{"compound": "AgH4GaO4", "space_group": "P2/m, #10", "method": "PBE+D3(BJ)", "crystallographic density D_x [g cm⁻³]": 4.433, "average nearest-neighbor distance ⟨d_NN⟩ [angstrom]": 1.226, "lattice parameter along the a axis [angstrom]": 4.532, "lattice parameter b [angstrom]": 3.172, "c-axis length [angstrom]": 6.401, "β (conventional cell) [°]": 90.96}
{"compound": "ScGe2InTe5", "space_group": "P3m1", "method": "rev-vdW-DF2", "crystallographic density D_x [g cm⁻³]": 5.998, "average nearest-neighbor distance ⟨d_NN⟩ [angstrom]": 2.914, "lattice parameter along the a axis [angstrom]": 4.210, "c-axis length [angstrom]": 17.01, "⟨d⟩ from the In site to its 6 NNs [angstrom]": 3.041}
{"compound": "B5Al3N8", "space_group": "P3m1, #156", "method": "r²SCAN", "crystallographic density D_x [g cm⁻³]": 3.370, "average nearest-neighbor distance ⟨d_NN⟩ [angstrom]": 1.607, "lattice parameter along the a axis [angstrom]": 2.775, "c-axis length [angstrom]": 18.25, "⟨d⟩ from the B site to its 4 NNs [angstrom]": 1.650}
{"compound": "Sr2Pd2Zn", "space_group": "C2/c, #15", "method": "r²SCAN", "crystallographic density D_x [g cm⁻³]": 6.274, "average nearest-neighbor distance ⟨d_NN⟩ [angstrom]": 2.828, "lattice parameter along the a axis [angstrom]": 10.16, "lattice parameter b [angstrom]": 5.935, "c-axis length [angstrom]": 8.162, "β (conventional cell) [°]": 102.8}
{"compound": "In2NP", "space_group": "P3m1", "method": "GGA-PBEsol", "crystallographic density D_x [g cm⁻³]": 5.662, "average nearest-neighbor distance ⟨d_NN⟩ [angstrom]": 2.266, "lattice parameter along the a axis [angstrom]": 3.819, "c-axis length [angstrom]": 6.377, "average distance from the In site to its first coordination shell [angstrom]": 2.250}
{"compound": "CuPt-ordered AlGaAs2", "method": "GGA-PBE", "crystallographic density D_x [g cm⁻³]": 4.329, "average nearest-neighbor distance ⟨d_NN⟩ [angstrom]": 2.484}
{"compound": "MgEu", "space_group": "Pm-3m", "system": "-3% uniaxial strain along [001]", "method": "GGA-PBE", "crystallographic density D_x [g cm⁻³]": 4.616, "average nearest-neighbor distance ⟨d_NN⟩ [angstrom]": 3.455, "minimum first-shell distance around Mg [angstrom]": 3.455, "first-shell Mg bond distance (max.) [angstrom]": 3.455, "average strain perpendicular to the loading direction [%]": 1.086}
{"compound": "In2AlP3", "space_group": "I-4m2", "method": "GGA-PBE", "crystallographic density D_x [g cm⁻³]": 3.967, "average nearest-neighbor distance ⟨d_NN⟩ [angstrom]": 2.487, "lattice parameter along the a axis [angstrom]": 4.099, "c-axis length [angstrom]": 17.41, "⟨d⟩ from the P site to its 4 NNs [angstrom]": 2.513}
{"compound": "InB3N4", "space_group": "C2/m, #12", "method": "r²SCAN+D3(BJ)", "crystallographic density D_x [g cm⁻³]": 4.054, "average nearest-neighbor distance ⟨d_NN⟩ [angstrom]": 1.555, "lattice parameter along the a axis [angstrom]": 28.77, "lattice parameter b [angstrom]": 2.625, "c-axis length [angstrom]": 4.410, "β (conventional cell) [°]": 90.14}
{"compound": "Na5Sr2Bi3", "space_group": "I4/mmm, #139", "method": "r²SCAN", "crystallographic density D_x [g cm⁻³]": 4.358, "average nearest-neighbor distance ⟨d_NN⟩ [angstrom]": 3.343, "lattice parameter along the a axis [angstrom]": 5.506, "c-axis length [angstrom]": 23.05, "average distance from the Na site to its first coordination shell [angstrom]": 3.581}
{"compound": "Nb2TiMoO8", "space_group": "Pmmm, #47", "method": "GGA-PBEsol", "crystallographic density D_x [g cm⁻³]": 5.661, "average nearest-neighbor distance ⟨d_NN⟩ [angstrom]": 1.988, "lattice parameter along the a axis [angstrom]": 2.886, "lattice parameter b [angstrom]": 6.767, "c-axis length [angstrom]": 6.872, "⟨d⟩ from the Mo site to its 6 NNs [angstrom]": 2.010}
{"compound": "Pd2GeSi", "space_group": "P21/m, #11", "method": "GGA-PBE", "crystallographic density D_x [g cm⁻³]": 8.207, "average nearest-neighbor distance ⟨d_NN⟩ [angstrom]": 2.479, "lattice parameter along the a axis [angstrom]": 5.722, "lattice parameter b [angstrom]": 3.519, "c-axis length [angstrom]": 6.301, "β (conventional cell) [°]": 90.02}
{"compound": "YSc2Ga2N5", "space_group": "R3m, #160", "method": "GGA-PBE", "crystallographic density D_x [g cm⁻³]": 5.648, "average nearest-neighbor distance ⟨d_NN⟩ [angstrom]": 2.231, "lattice parameter along the a axis [angstrom]": 3.215, "c-axis length [angstrom]": 38.26, "⟨d⟩ from the Ga site to its 6 NNs [angstrom]": 2.205}
{"compound": "Sc4YBN6", "space_group": "P3m1, #156", "method": "r²SCAN", "crystallographic density D_x [g cm⁻³]": 3.648, "average nearest-neighbor distance ⟨d_NN⟩ [angstrom]": 1.983, "lattice parameter along the a axis [angstrom]": 3.519, "c-axis length [angstrom]": 15.43, "⟨d⟩ from the Y site to its 4 NNs [angstrom]": 2.210}
{"compound": "RuCuAl", "space_group": "F-43m, #216", "method": "GGA-PBEsol", "crystallographic density D_x [g cm⁻³]": 7.209, "average nearest-neighbor distance ⟨d_NN⟩ [angstrom]": 2.429, "lattice parameter along the a axis [angstrom]": 5.610, "⟨d⟩ from the Ru site to its 4 NNs [angstrom]": 2.429}
{"compound": "MgO", "experimental value": "density 3.57 g/cm³ (periclase, ceramic, 298 K), a = 4.212 Å (NaCl type, 298 K, fine powder, X-ray diffraction)", "method": "PBE+D3(BJ)", "crystallographic density D_x [g cm⁻³]": 3.602, "lattice parameter along the a axis [angstrom]": 4.204}
{"compound": "Ni3Ag3Sn2", "space_group": "Pm, #6", "method": "GGA-PBEsol", "crystallographic density D_x [g cm⁻³]": 9.938, "average nearest-neighbor distance ⟨d_NN⟩ [angstrom]": 2.588, "lattice parameter along the a axis [angstrom]": 5.227, "lattice parameter b [angstrom]": 4.333, "c-axis length [angstrom]": 5.446, "β (conventional cell) [°]": 93.06}
{"compound": "HfZrVS6", "space_group": "P3m1, #156", "method": "GGA-PBEsol", "crystallographic density D_x [g cm⁻³]": 4.933, "average nearest-neighbor distance ⟨d_NN⟩ [angstrom]": 2.536, "lattice parameter along the a axis [angstrom]": 3.942, "c-axis length [angstrom]": 12.83, "average distance from the S site to its first coordination shell [angstrom]": 2.927}
{"compound": "HfNbN2", "space_group": "C2, #5", "method": "r²SCAN", "crystallographic density D_x [g cm⁻³]": 11.12, "average nearest-neighbor distance ⟨d_NN⟩ [angstrom]": 2.183, "lattice parameter along the a axis [angstrom]": 10.89, "lattice parameter b [angstrom]": 6.408, "c-axis length [angstrom]": 5.446, "β (conventional cell) [°]": 109.7}
{"compound": "B2 MgPd", "system": "ε_[001] = +3%, uniaxial", "method": "r²SCAN", "crystallographic density D_x [g cm⁻³]": 6.962, "average nearest-neighbor distance ⟨d_NN⟩ [angstrom]": 2.727, "minimum first-shell distance around Pd [angstrom]": 2.727, "first-shell Pd bond distance (max.) [angstrom]": 2.727, "average strain perpendicular to the loading direction [%]": -1.800}
{"compound": "cubic GeTe", "space_group": "Fm-3m", "experimental value": "density 6.19 g/cm³ (β, cubic), a = 5.986 Å (diffraction)", "method": "GGA-PBEsol", "crystallographic density D_x [g cm⁻³]": 6.465, "average nearest-neighbor distance ⟨d_NN⟩ [angstrom]": 2.952, "lattice parameter along the a axis [angstrom]": 5.903, "⟨d⟩ from the Ge site to its 6 NNs [angstrom]": 2.952}
{"compound": "CsLiNb2O6", "space_group": "P4/mmm", "method": "r²SCAN", "crystallographic density D_x [g cm⁻³]": 5.356, "average nearest-neighbor distance ⟨d_NN⟩ [angstrom]": 2.175, "lattice parameter along the a axis [angstrom]": 5.707, "c-axis length [angstrom]": 4.015, "⟨d⟩ from the Li site to its 12 NNs [angstrom]": 2.815}
{"compound": "Sb", "space_group": "Im-3m, #229", "experimental value": "Sb (alpha (grey), rhombohedral, R-3m): density 6.68 g/cm³ (298 K)", "method": "r²SCAN", "crystallographic density D_x [g cm⁻³]": 7.543, "average nearest-neighbor distance ⟨d_NN⟩ [angstrom]": 3.266, "lattice parameter along the a axis [angstrom]": 3.771, "⟨d⟩ from the Sb site to its 14 NNs [angstrom]": 3.482}
{"compound": "YInGa2N4", "space_group": "R3m, #160", "method": "GGA-PBEsol", "crystallographic density D_x [g cm⁻³]": 7.239, "average nearest-neighbor distance ⟨d_NN⟩ [angstrom]": 2.230, "lattice parameter along the a axis [angstrom]": 3.210, "c-axis length [angstrom]": 30.79, "⟨d⟩ from the In site to its 6 NNs [angstrom]": 2.309}
{"compound": "ZrCrN2", "space_group": "P4/mmm", "method": "GGA-PBE", "crystallographic density D_x [g cm⁻³]": 6.526, "average nearest-neighbor distance ⟨d_NN⟩ [angstrom]": 2.203, "lattice parameter along the a axis [angstrom]": 3.145, "c-axis length [angstrom]": 4.406, "⟨d⟩ from the Cr site to its 6 NNs [angstrom]": 2.217}
{"compound": "SrCuOTe", "space_group": "Cmcm, #63", "method": "GGA-PBEsol", "crystallographic density D_x [g cm⁻³]": 5.492, "average nearest-neighbor distance ⟨d_NN⟩ [angstrom]": 2.127, "lattice parameter along the a axis [angstrom]": 3.874, "lattice parameter b [angstrom]": 19.05, "c-axis length [angstrom]": 4.831, "average distance from the Te site to its first coordination shell [angstrom]": 2.479}
{"compound": "NiRu", "space_group": "P4/mmm, #123", "method": "GGA-PBE", "crystallographic density D_x [g cm⁻³]": 10.71, "average nearest-neighbor distance ⟨d_NN⟩ [angstrom]": 2.590, "lattice parameter along the a axis [angstrom]": 2.590, "c-axis length [angstrom]": 3.694, "⟨d⟩ from the Ru site to its 12 NNs [angstrom]": 2.597}
{"compound": "InGaTe3", "space_group": "R3c", "method": "GGA-PBE", "crystallographic density D_x [g cm⁻³]": 6.030, "average nearest-neighbor distance ⟨d_NN⟩ [angstrom]": 2.801, "lattice parameter along the a axis [angstrom]": 7.368, "c-axis length [angstrom]": 19.94, "⟨d⟩ from the Te site to its 4 NNs [angstrom]": 2.964}
{"compound": "ZrSi2C3", "space_group": "P63mc, #186", "method": "GGA-PBEsol", "crystallographic density D_x [g cm⁻³]": 4.178, "average nearest-neighbor distance ⟨d_NN⟩ [angstrom]": 1.938, "lattice parameter along the a axis [angstrom]": 3.211, "c-axis length [angstrom]": 16.33, "⟨d⟩ from the Zr site to its 4 NNs [angstrom]": 2.131}
{"compound": "PbTi2SnO6", "space_group": "P4/mmm", "method": "r²SCAN", "crystallographic density D_x [g cm⁻³]": 7.082, "average nearest-neighbor distance ⟨d_NN⟩ [angstrom]": 2.125, "lattice parameter along the a axis [angstrom]": 3.930, "c-axis length [angstrom]": 7.859, "⟨d⟩ from the Pb site to its 12 NNs [angstrom]": 2.787}
{"compound": "Ga2NP", "space_group": "R3m, #160", "method": "GGA-PBEsol", "crystallographic density D_x [g cm⁻³]": 4.926, "average nearest-neighbor distance ⟨d_NN⟩ [angstrom]": 2.064, "lattice parameter along the a axis [angstrom]": 3.510, "c-axis length [angstrom]": 17.48}
{"compound": "CoIrGeSi", "space_group": "Pmn21", "method": "DFT-LDA", "crystallographic density D_x [g cm⁻³]": 10.99, "average nearest-neighbor distance ⟨d_NN⟩ [angstrom]": 2.332, "lattice parameter along the a axis [angstrom]": 3.206, "lattice parameter b [angstrom]": 5.405, "c-axis length [angstrom]": 6.136, "⟨d⟩ from the Ir site to its 10 NNs [angstrom]": 2.598}